DFT results

Crystal  Space group  Case  Method  Remark  Result  measured
(C2H6)(CH4)(HCl)2(PBrF2)  P1, no. 1  (120)-oriented surface  r2SCAN+rVV10  perhaps lowered by a distortion  surface energy 0.09 J/m2  -
silver copper rhodium oxide (AgCuRh2O4)  R-3m, no. 166  -  DFT (r2SCAN)  -  bulk modulus 173 GPa  -
zircon-type HfSiO4  -  temperature: 300  DFT (r2SCAN)  -  lattice thermal conductivity in its best direction at 300 K by the Boltzmann equation in r2SCAN 22.16 W/(m K); mean lattice thermal conductivity with one isotope of each element at 300 K by the Boltzmann equation in r2SCAN 20.43 W/(m K); share of the heat-carrying phonons' scattering that is by four-phonon collisions at 300 K by the Boltzmann equation in r2SCAN 3.0 %; free path beyond which half of the heat is carried at 300 K by the Boltzmann equation in r2SCAN 88.6 nm; lattice thermal conductivity along a at 300 K by the Boltzmann equation in r2SCAN 19.35 W/(m K); lattice thermal conductivity along b at 300 K by the Boltzmann equation in r2SCAN 19.35 W/(m K)  thermal conductivity = 11 W/(m K) (polycrystal, 295 K)
potassium chromium fluoride (KCrF3)  Pnma, no. 62  -  DFT (r2SCAN)  -  calculated band gap 1.54 eV  -
B2 LuIr  -  -  DFT (r2SCAN)  -  bulk modulus 160 GPa  -
Se8S  C2, no. 5  temperature: 600, bands: hse06, carriers: holes, doping: 19  AMSET without the carriers' screening of phonons (r2SCAN's bands fitted to HSE06's, with spin-orbit coupling)  -  rate at which polar phonons scatter holes in the pure crystal at 600 K 38.2 per ps; Seebeck coefficient with 10¹⁹ holes per cm³ at 600 K by AMSET 479 μV/K  -
silver aluminum telluride (AgAlTe2)  P-4m2, no. 115  carriers: holes  PBEsol, with the gap widened to HSE06's  -  electronic permittivity with the gap widened to HSE06's 7.5; static permittivity with the gap widened to HSE06's 9.4  -
palladium gold oxide (Pd5Au2O8)  P21/c, no. 14  -  Meep, on r2SCAN with the gap of HSE06  -  wire-grid extinction ratio at 193 nm 38.1 dB; wire-grid transmittance at 193 nm 26 %  -
Na4Ca4Mn8Sn3Sb5  P4mm  -  DFT (r2SCAN)  -  largest atomic moment 4.13 μB; magnetisation 0.00 T; size of the spin polarisation at Fermi level 0.00 %; lead of parallel spins over the best other order -233 meV per magnetic atom  -
iron germanide (FeGe2)  I4/mcm, no. 140  -  DFT (r2SCAN)  -  bulk modulus 117 GPa  -
indium aluminum nitride (In4AlN5)  Cmc21, no. 36  (310)-oriented surface  r2SCAN+rVV10  -  surface energy 1.88 J/m2  -
BaSb2O6  P-31m, no. 162  -  DFT (r2SCAN)  -  density 5.56 g/cm³; energy above competing phases -155 meV/atom; cohesive energy 4.76 eV/atom  -
Tl5SrTiVS8  P21  -  r2SCAN+rVV10  -  shear modulus 10 GPa; Young's modulus 26 GPa  -
WB2S4  R-3m, no. 166  -  hybrid DFT (HSE06)  -  calculated band gap 1.88 eV  -
Dy2O3  R-3c  -  DFT (r2SCAN)  -  energy of formation -3.86 eV/atom  Dy2O3 (C-type cubic (bixbyite), Ia-3): formation enthalpy = -1860 kJ/mol (298 K)
Hg2GeSiP4  I-4, no. 82  -  hybrid DFT (HSE06)  -  calculated band gap 1.43 eV  -
Ta-Mo compound TaMo3  Fm-3m, no. 225  spin-orbit: if heavy  the Boltzmann equation for a metal (on r2SCAN's electron-phonon coupling, with PBEsol's spin-orbit correction)  -  phonon-limited resistivity at 300 K 6.33 μΩ cm; phonon-limited resistivity at 300 K along the best direction in r2SCAN, with any correction for spin-orbit coupling 6.33 μΩ cm; ratio of the highest to the lowest resistivity by direction in r2SCAN, with any correction for spin-orbit coupling 1.00; mean free path of electrons at 300 K in r2SCAN, with any correction for spin-orbit coupling 14.4 nm; Drude lifetime of the electrons at 300 K in r2SCAN, with any correction for spin-orbit coupling 15.3 fs; resistivity at 300 K of a square wire 8 nm wide in r2SCAN, with any correction for spin-orbit coupling 17.4 μΩ cm  -
Sr4La4Al7ReO24  P-43m  -  hybrid DFT (HSE06)  -  highest vibration at Γ, without the longitudinal shift, in HSE06 929 cm⁻¹  -
lithium copper sulfide (Li3CuS8)  P21/c, no. 14  -  DFT (r2SCAN)  -  volume 17.7 Å³/atom  -
Li-Ag compound Li2Ag  P6/mmm, no. 191  (10-11)-oriented surface  DFT (PBEsol)  -  surface energy 0.73 J/m2  -
NaC6  P-6m2  -  DFT (r2SCAN)  -  volume 10.9 Å³/atom  -
ZrN  P63/mmc  -  isotropic Eliashberg theory in r2SCAN  -  superconducting temperature by isotropic Eliashberg theory 0.0 K  ZrN (Fm-3m): superconducting temperature = 9.45 K
SiC2  Pbam, no. 55  -  r2SCAN+rVV10  -  energy of formation -0.01 eV/atom  -
silver palladium platinum sulfide (Ag2PdPtS4)  Pbam, no. 55  -  DFT (r2SCAN)  -  shear modulus 24 GPa; Young's modulus 66 GPa  -
Ti3Ru3As2P  P-62m, no. 189  -  r2SCAN+rVV10  -  density 8.09 g/cm³; energy above competing phases 5 meV/atom; cohesive energy 5.86 eV/atom; states at Fermi level 0.81 per eV per atom  -
barium palladium oxide (Ba2PdO3)  Immm, no. 71  -  DFT (r2SCAN)  -  bulk modulus 97 GPa  -
Ni3PdPt2O9  P-3  -  r2SCAN+U  -  bulk modulus 202 GPa  -
Sn-Bi compound SnBi  Fm-3m, no. 225  -  r2SCAN+rVV10  -  spin polarisation of the current, negative for the minority spin 0.00 %; root-mean-square Fermi velocity 14.42 10⁵ m/s; lowest plasma frequency of any direction 9.32 eV; resistivity times mean free path 8.5 10⁻¹⁶ Ω m²; resistivity times mean free path, along the best axis 8.5 10⁻¹⁶ Ω m²; resistivity times mean free path, along the worst axis 8.5 10⁻¹⁶ Ω m²  -
gallium selenide (Ga2Se5)  C2, no. 5  temperature: 900, bands: hse06, carriers: holes, doping: 19  perturbation theory (r2SCAN)  -  electronic permittivity, as AMSET was given it 7.9  -
VBO4  P2/c, no. 13  -  DFT (r2SCAN)  -  volume 11.8 Å³/atom  -
strontium bismuth iodide (Sr2BiI)  R-3m, no. 166  -  r2SCAN+rVV10  -  net moment 0.00 μB/atom  -
tantalum tungsten silicide (Ta2W3Si10)  Cccm, no. 66  -  DFT (r2SCAN)  -  bulk modulus 218 GPa  -